D0a Ni3Ta
functional: vdW-DF-cx
density of states within about 0.2 eV of the Fermi level: 0.611 states/eV per atom

Cu2Ni [Immm], (110) slab, film 10.2 angstroms in thickness
functional: DFT-r2SCAN
remark: doubtful
density of states within about 0.2 eV of the Fermi level: 0.622 states/eV per atom

molybdenum, (110)-oriented slab, ca. 9 Å thick, outermost molybdenum exchanged for iron
functional: DFT-PBE
density of states within about 0.2 eV of the Fermi level: 1.040 states/eV per atom
spin polarisation near the Fermi level: -20.74 %
largest spin moment on one atom: 2.558 μB

GeSi2C2Sn [Cm], (010) surface, 5.2 Å film
functional: DFT-PBE
density of states within about 0.2 eV of the Fermi level: 0.408 states/eV per atom

hexagonal Laves phase zirconium dialuminide, (10-10) slab, film 4.6 angstroms in thickness
functional: DFT-PBE
density of states within about 0.2 eV of the Fermi level: 0.858 states/eV per atom

ZrGa2-type Al2Ti, (010) slab, film 18.1 angstroms in thickness
functional: RPBE
density of states within about 0.2 eV of the Fermi level: 0.454 states/eV per atom

HfSi2Ti [P2_1/m]
functional: DFT-PBEsol
density of states within about 0.2 eV of the Fermi level: 0.289 states/eV per atom

omega-phase zirconium, (0001) slab, film 8.4 angstroms in thickness
functional: DFT-r2SCAN
density of states within about 0.2 eV of the Fermi level: 1.186 states/eV per atom

Bi2Ca, (001)-oriented slab, ca. 9 Å thick, outermost calcium exchanged for lanthanum
functional: LDA (VWN)
remark: doubtful
density of states within about 0.2 eV of the Fermi level: 0.549 states/eV per atom

manganese [Fm-3m], (110) slab, film 8.7 angstroms in thickness
functional: WC
remark: doubtful
density of states within about 0.2 eV of the Fermi level: 1.499 states/eV per atom

AlB2-type ScB2 [P6/mmm], (11-20) surface, 4.7 Å film
functional: DFT-PBEsol
density of states within about 0.2 eV of the Fermi level: 0.672 states/eV per atom

L10 PdPt, (101) slab, film 13.5 angstroms in thickness
functional: DFT-PBE
density of states within about 0.2 eV of the Fermi level: 1.939 states/eV per atom

AlFe [Pm-3m]
functional: DFT-PBE
density of states within about 0.2 eV of the Fermi level: 1.085 states/eV per atom
mean Fermi velocity: 3.203 10⁵ m/s
spin polarisation near the Fermi level: -74.55 %
largest spin moment on one atom: 0.704 μB
experiment: ordered moment = 0 μB (for Fe)

TiAg [P4/nmm]
functional: WC
density of states within about 0.2 eV of the Fermi level: 0.451 states/eV per atom

AlGeY [Cmcm]
functional: DFT-PBEsol
density of states within about 0.2 eV of the Fermi level: 0.263 states/eV per atom

GeSiSn2 [R3m]
functional: PBE+D3(BJ)
density of states within about 0.2 eV of the Fermi level: 0.176 states/eV per atom
mean Fermi velocity: 4.666 10⁵ m/s

Al3CuHf2 [Cm], (010) slab, film 6.4 angstroms in thickness
functional: DFT-PBE
density of states within about 0.2 eV of the Fermi level: 0.688 states/eV per atom

WC-type molybdenum mononitride [P-6m2], (11-20) slab, film 8.5 angstroms in thickness
functional: DFT-r2SCAN
density of states within about 0.2 eV of the Fermi level: 0.536 states/eV per atom

IrNi3 [R-3m], (11-20) slab, film 6.5 angstroms in thickness
functional: optB88-vdW
density of states within about 0.2 eV of the Fermi level: 1.863 states/eV per atom
spin polarisation near the Fermi level: -42.36 %
largest spin moment on one atom: 0.718 μB

Si4TiV [F222], (110) slab, film 8.1 angstroms in thickness
functional: optB86b-vdW
density of states within about 0.2 eV of the Fermi level: 0.672 states/eV per atom

Mo2Ta2W [Fmmm], (010) slab, film 6.9 angstroms in thickness
functional: DFT-r2SCAN
density of states within about 0.2 eV of the Fermi level: 0.921 states/eV per atom

iron(II) oxide [P4_2/mmc], (101) slab, film 4.8 angstroms in thickness
functional: revPBE
remark: not the ground state
density of states within about 0.2 eV of the Fermi level: 0.544 states/eV per atom
spin polarisation near the Fermi level: -79.53 %
largest spin moment on one atom: 3.070 μB

COTl2 [P3m1], (11-20) slab, film 5.8 angstroms in thickness
functional: DFT-PBE
density of states within about 0.2 eV of the Fermi level: 0.323 states/eV per atom

In2Ir [Fddd], (010) slab, film 7.5 angstroms in thickness
functional: DFT-PBE
density of states within about 0.2 eV of the Fermi level: 0.649 states/eV per atom